First-principles data

AlNi in P6$_3$/mmc was studied in DFT (r2SCAN), where its theoretical band gap equals 0.00 eV. Experiment gives AlNi (CsCl structure, Pm-3m) a band gap of 0 eV (metallic, no gap).

Within GFN1-xTB (tight binding), B20 CoSi is found to have a volume of 11.5 Å³ per atom.

YAuSi in P63mc was studied in HISS+SOC, where its density of states within about 0.2 eV of the Fermi level equals 0.340 states/eV per atom.

Within DFT-LDA, Ti3S2Se4 in P3m1 (remark: doubtful: it includes the strain energy of another functional's geometry) is found to have a formation energy of -1.22 eV per atom.

InS$_3$Sb in R3c was studied in vdW-DF (remark: without LO-TO splitting), where its highest zone-center phonon equals 279 cm⁻¹.

Within DFT-LDA, Al$_4$CCl$_6$O in R3m (remark: doubtful: it includes the strain energy of another functional's geometry) is found to have a formation energy of -0.99 eV per atom.

Within DFT (r2SCAN), CsLaTe$_3$Zn in Cmcm is found to have a density of 5.014 g/cm³, a mean distance to the nearest neighbour of 2.977 Å, a lattice constant a of 4.583 Å, a lattice constant b of 17.01 Å, a lattice constant c of 12.23 Å and a mean distance from Zn to its 4 nearest neighbours of 2.730 Å. Experiment gives it a density of 5.248 g/cm³ (orthorhombic, 153 K, calculated from X-ray cell) and a = 4.536, b = 16.62, c = 12.085 Å (153 K, diffraction, on the paper's own axes).

Within hybrid DFT (HSE06), Cd$_4$MgS$_5$ in I$\bar{4}$ is found to have an electron effective mass of 0.20 electron masses.